Computed values

crystal, symmetry, case, functional, remark, result, experiment
Bi2SeTe2, R-3m, -, PBE+D3(BJ), -, lowest optical phonon at the zone centre (negative if imaginary) 41.45 cm⁻¹, -
cubic CuCoAl₂, Fm3̄m, -, DFT (r2SCAN), -, lowest optical phonon at the zone centre (negative if imaginary) 167.2 cm⁻¹, -
orthorhombic Al₂B₂N₃P, Amm2, -, MACE-MPA-0 (machine-learned potential), -, lowest optical phonon at the zone centre (negative if imaginary) -124.8 cm⁻¹, -
Ti, P6/mmm, at 4 GPa, GFN1-xTB (tight binding), -, lowest optical phonon at the zone centre (negative if imaginary) -63.61 cm⁻¹, -
monoclinic NaLi₂Bi₃S₆, C2/m, -, DFT (PBE), -, lowest optical phonon at the zone centre (negative if imaginary) -28.92 cm⁻¹; mean electronic relative permittivity 9.067; long-wavelength refractive index (mean over directions) 3.011, -
tetragonal IrCuAl₂, P4/mmm, -3% equibiaxial strain in (100), DFT (PBE), -, lowest optical phonon at the zone centre (negative if imaginary) 113.9 cm⁻¹, -
CuAu-ordered In₀.₅Ga₀.₅Sb, -, -1% equibiaxial strain in (001), CHGNet 0.3.0 (machine-learned potential), -, lowest optical phonon at the zone centre (negative if imaginary) 31.76 cm⁻¹, -
trigonal TaNbWC₃, P3m1, -, PET-OMAD-S (machine-learned potential), -, lowest optical phonon at the zone centre (negative if imaginary) 65.36 cm⁻¹, -
rhombohedral YLF, R3̄m, -, PET-MAD-S 1.6 (machine-learned potential), -, lowest optical phonon at the zone centre (negative if imaginary) -180.6 cm⁻¹, -
trigonal AlYO₃, P3m1, -, DFT (PBEsol), -, lowest optical phonon at the zone centre (negative if imaginary) 140.0 cm⁻¹; mean electronic relative permittivity 4.090, "AlYO3 (orthorhombic distorted perovskite (Pbnm), Pnma): electronic permittivity = 3.7 (single crystal, along c, 300 K, spectroscopic ellipsometry)"
CdI2-type palladium ditelluride, -, "biaxially strained by +3.6% in the (0001) plane, cell otherwise fixed", CHGNet 0.3.0 (machine-learned potential), -, lowest optical phonon at the zone centre (negative if imaginary) 63.27 cm⁻¹, -
delta′-NbN, P63/mmc, +1.6% biaxial strain in the (0001) plane, DFT (PBE), -, lowest optical phonon at the zone centre (negative if imaginary) 153.5 cm⁻¹, -
B20 CoGe, P213, -, RPBE, -, lowest optical phonon at the zone centre (negative if imaginary) 129.0 cm⁻¹, -
hexagonal tantalum diboride, -, "biaxially strained by +1.5% in the (0001) plane, cell otherwise fixed", PET-OMat-S (machine-learned potential), -, lowest optical phonon at the zone centre (negative if imaginary) 373.0 cm⁻¹, -
tetragonal Ba₂SbI, P4/mmm, +1.6% equibiaxial strain in (001), revPBE+D3(BJ), -, lowest optical phonon at the zone centre (negative if imaginary) 33.09 cm⁻¹, -
tetragonal ordered Ba₀.₅Ca₀.₅MnO₃, P4/mmm, -, CHGNet 0.3.0 (machine-learned potential), not the ground state, lowest optical phonon at the zone centre (negative if imaginary) -96.87 cm⁻¹, -
cubic Pt₃Zn, Pm3̄m, at the lattice parameters of Ag₃Zn, DFT (PBE), -, lowest optical phonon at the zone centre (negative if imaginary) 71.97 cm⁻¹, -
orthorhombic ordered Ge₀.₃₇₅Si₀.₆₂₅, Cmm2, at 4 GPa, Tersoff (force field), -, lowest optical phonon at the zone centre (negative if imaginary) 173.1 cm⁻¹, -
monoclinic magnesium metasilicate, C2/m, "biaxially strained by +3% in the (100) plane, cell otherwise fixed", MACE-MPA-0 (machine-learned potential), -, lowest optical phonon at the zone centre (negative if imaginary) 144.3 cm⁻¹, -
hexagonal Li₂InPb, P6₃/mmc, -, PET-OMat-S (machine-learned potential), -, lowest optical phonon at the zone centre (negative if imaginary) -32.05 cm⁻¹, -
inverse perovskite lithium barium fluoride, -, "+4.5% shear, axes [110] and [001]", optB88-vdW, -, lowest optical phonon at the zone centre (negative if imaginary) 122.3 cm⁻¹, -
Bi₂SSeTe, -, "isolated sheet, isotropic in-plane strain of -0.75%", DFT (PBEsol), -, lowest optical phonon at the zone centre (negative if imaginary) 43.11 cm⁻¹, -
ordered Hf₀.₅Zr₀.₅Se₂, -, "isolated sheet, uniaxially strained by +3% along a shortest lattice vector", PET-MAD-S 1.6 (machine-learned potential), -, lowest optical phonon at the zone centre (negative if imaginary) 56.05 cm⁻¹, -
tetragonal ordered Ga₀.₅Al₀.₅P, P4̄m2, -, PBE+D3(BJ), -, lowest optical phonon at the zone centre (negative if imaginary) 116.4 cm⁻¹, -